[r²SCAN+rVV10] MnAsS3 (C2/m), (001) surface: ionization energy = 6.10 eV
[r²SCAN] tetragonal NaCuTe (P4/nmm, #129): ρ = 5.26 g cm⁻³, energy relative to the most stable decomposition products = 34 meV/atom, energy of cohesion = 3.00 eV atom⁻¹
[r²SCAN] orthorhombic NbCoSi (Pnma, #62): elongation of the Wulff shape = 1, flatness of the Wulff construction = 1.03, Wulff area ratio A_{hkl}/A_total for the dominant form = 33.6 %, average surface energy of the equilibrium crystal shape = 2.80 J m⁻², formation energy E_f of 5 nm NPs = -0.402 eV atom⁻¹, ECS sphericity = 0.96
[r²SCAN] CaPt6B4 (P-3m1): average volume per atom = 15.5 Å³ per atom
[r²SCAN] rhombohedral MgTiN2 (R-3m, #166): bulk elastic modulus = 218 GPa
[r²SCAN] orthorhombic FeN2 (Pnnm, #58): bulk elastic modulus = 204 GPa; vs lab value: bulk modulus = 344 GPa (powder X-ray diffraction in a diamond anvil cell)
[r²SCAN] orthorhombic Ca4N2S (Pnma, #62): bulk elastic modulus = 73 GPa
[r²SCAN] rhombohedral K2TiSi3O9 (R3, #146): net magnetization = 0.00 μB per atom
[GGA-PBEsol] tetragonal Zr2CuSb3 (P-4m2, #115): shear modulus G = 50 GPa, E-modulus = 129 GPa
[r²SCAN+rVV10] monoclinic HgZn2Se3 (Cc, #9): ρ = 6.45 g cm⁻³, energy relative to the most stable decomposition products = 15 meV/atom, energy of cohesion = 2.66 eV atom⁻¹
[HSE] tetragonal Ba4YCuW2O12 (P4/mmm, #123): calculated VBM–CBM gap = 1.40 eV
[r²SCAN] Ti5Cu (Cmmm): ρ = 5.13 g cm⁻³, energy relative to the most stable decomposition products = 82 meV/atom, energy of cohesion = 4.53 eV atom⁻¹, density of states at the Fermi level = 0.76 per eV per atom